Computed values

Compound	Space group	Case	Method	Remark	Volume [Å³ per atom]	measured
ZrTi<sub>3</sub>Si<sub>2</sub>Ge<sub>2</sub>	Pm	-	PET-OMat-S (machine-learned potential)	-	16	-
CsBSe<sub>3</sub>	P2<sub>1</sub>/c	-3% strain applied along the [010] axis	MACE-MPA-0+D3(BJ) (machine-learned potential)	-	28	unstrained CsBSe3 (P21/c): volume = 28.56 Å³/atom (diffraction)
In4PAs3	P-43m	+0.8% uniaxial strain along [111]	DFT-PBEsol	-	28	-
CrBr3	R-3	-0.5% uniaxial strain along [1-100]	rev-vdW-DF2	-	26	unstrained CrBr3 (R-3): volume = 25.74 Å³/atom (diffraction)
antifluorite Li2Te	Fm-3m	at 1 GPa	DFT-PBEsol	-	21	Li2Te (Fm-3m) at ambient pressure: volume = 22.93 Å³/atom (diffraction)
La2MnAlO6	P4/mmm	at 5 GPa	DFT-PBE	-	11	-
Sc2GaIn3N6	Cm	-2% biaxial strain in the (100) plane	PET-OMat-S+D3(BJ) (machine-learned potential)	-	12	-
CuSbPCl	P3m1	-1.5% biaxial strain parallel to (0001)	DFT (LDA)	-	20	-
Zn<sub>4</sub>SnSiO<sub>8</sub>	I-4	-1.5% biaxial strain parallel to (110)	DFT-PBEsol	-	12	-
Pd5GaAs	P4/mmm	-	SevenNet-l3i5 (machine-learned potential)	-	16	-
BaAg2Se2	I4/mmm	-1% biaxial strain in the (001) plane	DFT-PBE	-	25	-
tungsten molybdenum oxide (WMoO<sub>6</sub>)	P4mm	P = 1.5 GPa	SevenNet-0 (machine-learned potential)	-	14	-
YScO3	Pnma	+4.5% biaxial strain in the (001) plane	DFT-PBE	-	13	-
mercury cadmium telluride (Hg<sub>2</sub>CdTe<sub>3</sub>)	C2	-	DFT-PBE	-	34	-
niobium tungsten molybdenum sulfide (NbW<sub>2</sub>MoS<sub>8</sub>)	Imm2	-3% strain applied along the [001] axis	PBE+D3(BJ)	-	17	-
thallium bismuth sulfide	R-3m	-0.75% biaxial strain parallel to (0001)	PET-OMat-S (machine-learned potential)	-	28	unstrained TlBiS2 (R-3m): volume = 26.59 Å³/atom (295 K, diffraction)
titanium molybdenum niobium sulfide (TiMo<sub>2</sub>NbS<sub>8</sub>)	P3m1	+2% biaxial strain parallel to (0001)	GFN1-xTB (tight binding)	-	18	-
Heusler VFe<sub>2</sub>Al	-	-	BLYP	-	12	-
cubic perovskite CsCdF3	Pm-3m	-2% biaxial strain in the (001) plane	DFT-PBEsol	-	17	-
Hg<sub>5</sub>SeTe<sub>4</sub>	R3m	-	Stillinger-Weber (force field)	-	33	-
magnesium sulfide (MgS<sub>2</sub>)	R-3m	initial symmetry C2/m	PET-MAD-S 1.6 (machine-learned potential)	-	20	-
SnPbSi<sub>2</sub>P<sub>2</sub>As<sub>2</sub>	Cm	-	DFT-PBEsol	-	19	-
V<sub>4</sub>CN<sub>3</sub>	Cmmm	-	SevenNet-0 (machine-learned potential)	doubtful: it relaxed to a cell whose proportions differ from the given one's by over 8%	9	-
hafnium titanium ruthenium nitride (Hf2TiRuN4)	No. 47	-	SCAN	-	11	-